Simulation summary

ordered LiTlS0.5Te1.5 (C2, No. 5), +0.5% biaxial strain in the (001) plane by evGW@r2SCAN -> calculated band gap E_g 1.7 eV
Ti2Pt2PbSi (P-4m2) by HSE12s -> calculated band gap E_g 1.1 eV
CsBaCO3F (P-6m2), on the lattice of CsSrCO3F by DFT-LDA -> calculated band gap E_g 4.2 eV
ordered In0.5Ga0.5Se (I4/mcm, No. 140), on the lattice of InGaTe2 by LMBJ -> calculated band gap E_g 0.7 eV
Hg2SiSe4 (I-4, No. 82) by LMBJ -> calculated band gap E_g 1.5 eV
La2O3 (R-3c, No. 167) by HSE06 hybrid DFT -> calculated band gap E_g 5.1 eV; vs lab value: La2O3 (P-3m1): band gap = 5.5 eV (optical edge)
ordered InAs0.25P0.75 (Cm, No. 8) by HSE06 hybrid DFT -> calculated band gap E_g 1.1 eV
HfNi2Si2 (I4/mmm, No. 139), +2% uniaxial strain along [001] by HSE06 hybrid DFT -> calculated band gap E_g 0.0 eV